Calculated properties

| Crystal | Symmetry | Case | experiment | Functional | Computed band gap [eV] |
|---|---|---|---|---|---|
| In2Al3P2As3 | Cm | - | - | HSE06@PBE | 1.8 |
| Al3As2P | I-4m2, No. 119 | +3.6% uniaxial deformation along [001] | - | GW (G0W0@PBE) | 2.0 |
| AlLaP2 | P3m1, No. 156 | - | - | HSE | 1.2 |
| zinc-blende ZnSe | F-43m | - | band gap 2.82 eV (zincblende, direct) | PBEsol0 | 2.7 |
| cubic F2Sr | Fm-3m, No. 225 | - | - | HSE06+SOC | 8.8 |
| Zr2Mo2Si3Ge | Pm | - | - | GGA-PBE | 0.0 |
| wurtzite InP | P6_3mc, No. 186 | applied [11-20]–[1-100] shear of +2.25% | InP (P63mc): band gap 1.42 eV (nanostructure, 300 K, photoluminescence) | LDA | 0.2 |
| LaO4Ta | Cmc2_1, No. 36 | -3.6% biaxial (001) strain at constant perpendicular cell length | - | PBE0@PBE | 6.1 |
| AsGa3N2 | P3m1, No. 156 | +1% biaxial (0001) strain at constant perpendicular cell length | - | LDA | 0.0 |
| Cs3NbO8 | I-42m | - | - | HSE06@PBE | 5.1 |
| BaHfO6SrZr | P4_2/mmc, No. 131 | - | - | HSE | 5.0 |
| CsNbO6W | Imma, No. 74 | (100) biaxial strain, ε = +3% | unstrained CsNbO6W (alloy, Fd-3m): band gap 3.5 eV (diffuse reflectance) | GGA-PBE | 2.6 |